Computed values

With PBEsol, we obtain for RhPtTi2 (space group P4/mmm) a density of states within about 0.2 eV of the Fermi level of 1.183 states/eV per atom, a mean Fermi velocity of 3.469 10⁵ m/s, a Drude plasma energy (mean over directions) of 5.716 eV, a Drude plasma energy (in the basal plane) of 5.810 eV, a Drude plasma energy (along c) of 5.523 eV and a resistivity times mean free path, ρλ (mean over directions) of 6.290 10⁻¹⁶ Ω m².
Calculations on fluorite-type strontium fluoride (+2% biaxial strain in the (110) plane) with PBE yield a calculated band gap of 6.87 eV.
With PBE, we obtain for α-dicalcium silicate (space group P-3m1) (remark: doubtful: it includes the strain energy of another functional's geometry) an energy relative to the Pnma structure of 132.4 meV/atom.
With rev-vdW-DF2, we obtain for iron ditelluride (space group P63/mmc) a density of states within about 0.2 eV of the Fermi level of 0.790 states/eV per atom, a spin polarisation near the Fermi level of -27.87 %, a largest spin moment on one atom of 1.703 μB and an energy relative to the Pnnm structure of 180.7 meV/atom.
With LDA, we obtain for WIrCoNi (space group Pmmm) a formation energy of -0.15 eV per atom.
Calculations on SnC3 (space group P-4m2) with PBE yield a lattice constant a of 2.985 Å, a lattice constant c of 4.671 Å, a density of 6.173 g/cm³ and a mean distance to the nearest neighbour of 1.811 Å.
With MACE-MPA-0 (machine-learned potential), we obtain for 3C-SiC (space group F-43m) (+1.5% biaxial strain in the (001) plane) a volume of 10.7 Å³ per atom. In the lab, unstrained SiC (F-43m) shows a volume of 10.35 Å³/atom (diffraction).
With PBEsol, we obtain for TaNbC2 (space group Cm) (-0.5% uniaxial strain along [001]) a lattice constant a of 16.34 Å, a lattice constant b of 3.147 Å, a lattice constant c of 5.414 Å, a density of 11.29 g/cm³, a mean distance to the nearest neighbour of 2.211 Å and a shortest distance from C to its first shell of neighbours of 2.204 Å.
Calculations on WGeO4 (space group Pnna) (+1% biaxial strain in the (010) plane) with r2SCAN yield a lattice constant a of 5.602 Å, a lattice constant b of 11.36 Å, a lattice constant c of 5.037 Å, a density of 6.639 g/cm³, a mean distance to the nearest neighbour of 1.862 Å and a shortest distance from W to its first shell of neighbours of 1.803 Å.
Calculations on PbMgSeTe (space group P3m1) (at 3 GPa) with WC yield a volume of 31.4 Å³ per atom.
Calculations on IrCu2 (space group I4/mmm) (-0.5% biaxial strain in the (110) plane) with LDA yield a density of states within about 0.2 eV of the Fermi level of 0.871 states/eV per atom, a mean Fermi velocity of 3.879 10⁵ m/s, an energy relative to the unstrained cell of 0.547 meV/atom and a mean in-plane stress, positive in tension of -1.520 GPa.
With rVV10, we obtain for L1₁-ordered PtCu (at 12 GPa) a volume of 13.5 Å³ per atom.